MnSeO4 [Cmcm, no. 63] was studied in r2SCAN+U, where its maximum magnetic moment on an individual atom equals 4.21 μB, its saturation magnetisation μ_0M_s equals 0.00 T and its E(lowest non-FM order) − E(FM) equals -11 meV per magnetic atom. As measured, MnSeO4 (Cmcm) has an ordered moment of 4.76 μB (α, NiSO4 type, for Mn, 5 K, neutron diffraction).
Within r2SCAN+U, Fe2WO6 [Pbcn] is found to have a maximum magnetic moment on an individual atom of 3.96 μB, a saturation magnetisation μ_0M_s of 0.00 T and an E(lowest non-FM order) − E(FM) of -97 meV per magnetic atom.
tetragonal CuCr2O4 [I4_1/amd, no. 141] was studied in r2SCANh, where its maximum magnetic moment on an individual atom equals 2.40 μB, its saturation magnetisation μ_0M_s equals 0.00 T and its E(lowest non-FM order) − E(FM) equals -5 meV per magnetic atom. When it is measured, the ordered moment is 2.61 μB (for Cr, the total of its ferrimagnetic and antiferromagnetic components, at 2 K, by neutron diffraction, on a powder) and the saturation moment per atom is 0.071 μB (tetragonal spinel (c/a < 1), approximate).
Within DFT-r2SCAN, Ba2V3O9 [P21] is found to have a maximum magnetic moment on an individual atom of 0.69 μB, a saturation magnetisation μ_0M_s of 0.00 T and an E(lowest non-FM order) − E(FM) of -4 meV per magnetic atom.
Within r2SCAN+U, tin vanadium oxide (SnV3O9) [Cc, no. 9] (remark: the magnetic order is undecided) is found to have a maximum magnetic moment on an individual atom of 0.56 μB, a saturation magnetisation μ_0M_s of 0.06 T and an E(lowest non-FM order) − E(FM) of 1 meV per magnetic atom.
TiV2N [P4/nmm] was studied in DFT-r2SCAN, where its maximum magnetic moment on an individual atom equals 0.92 μB, its saturation magnetisation μ_0M_s equals 0.00 T, its modulus of the electron spin polarization P(EF) equals 0.00 % and its E(lowest non-FM order) − E(FM) equals -34 meV per magnetic atom.
scandium vanadium oxide (Sc4V2O9) [P-3c1, no. 165] was studied in r2SCAN+U, where its maximum magnetic moment on an individual atom equals 1.52 μB, its saturation magnetisation μ_0M_s equals 0.00 T and its E(lowest non-FM order) − E(FM) equals -7 meV per magnetic atom.
titanium vanadium germanide (Ti4VGe3) [P-31m, no. 162] was studied in DFT-r2SCAN, where its maximum magnetic moment on an individual atom equals 0.66 μB, its saturation magnetisation μ_0M_s equals 0.05 T, its modulus of the electron spin polarization P(EF) equals 0.00 % and its E(lowest non-FM order) − E(FM) equals 6 meV per magnetic atom.
Ba3CrO5 [I4/mcm] was studied in DFT-r2SCAN, where its maximum magnetic moment on an individual atom equals 1.46 μB, its saturation magnetisation μ_0M_s equals 0.00 T and its E(lowest non-FM order) − E(FM) equals -2 meV per magnetic atom.
sodium vanadium oxide (NaV3O7) [P1, no. 1] was studied in DFT-HSE06, where its maximum magnetic moment on an individual atom equals 1.51 μB, its saturation magnetisation μ_0M_s equals 0.00 T and its E(lowest non-FM order) − E(FM) equals -4 meV per magnetic atom.
Mn2Sn [P63/mmc] was studied in DFT-r2SCAN, where its maximum magnetic moment on an individual atom equals 4.04 μB, its saturation magnetisation μ_0M_s equals 0.00 T, its modulus of the electron spin polarization P(EF) equals 0.00 % and its E(lowest non-FM order) − E(FM) equals -49 meV per magnetic atom. Measurements on it find a saturation magnetisation of 0.59 T (at liquid air temperature).
Within DFT-r2SCAN, spinel Cu2GeO4 is found to have a maximum magnetic moment on an individual atom of 0.67 μB, a saturation magnetisation μ_0M_s of 0.00 T and an E(lowest non-FM order) − E(FM) of -22 meV per magnetic atom. Experimentally, it has an ordered moment of 0.89 μB (for Cu, 2 K, neutron powder diffraction).
Within r2SCAN+U, zinc manganese iron oxide (Zn3MnFe8O16) [P-4m2, no. 115] is found to have a maximum magnetic moment on an individual atom of 4.01 μB, a saturation magnetisation μ_0M_s of 0.00 T and an E(lowest non-FM order) − E(FM) of -64 meV per magnetic atom.
cobalt fluoride (CoF2) [P4_2/mnm, no. 136] was studied in DFT-HSE06, where its maximum magnetic moment on an individual atom equals 2.65 μB, its saturation magnetisation μ_0M_s equals 0.00 T and its E(lowest non-FM order) − E(FM) equals -12 meV per magnetic atom. Experiment gives it an ordered moment of 2.57 μB (rutile, powder, for Co, neutron diffraction).
Within DFT-r2SCAN, Fe4AlSi3 [R3] is found to have a maximum magnetic moment on an individual atom of 1.57 μB, a saturation magnetisation μ_0M_s of 0.70 T, a modulus of the electron spin polarization P(EF) of 69 % and an E(lowest non-FM order) − E(FM) of 30 meV per magnetic atom.
Mn3PaO6 [P1] was studied in DFT-HSE06, where its maximum magnetic moment on an individual atom equals 4.23 μB, its saturation magnetisation μ_0M_s equals 0.57 T and its E(lowest non-FM order) − E(FM) equals -35 meV per magnetic atom.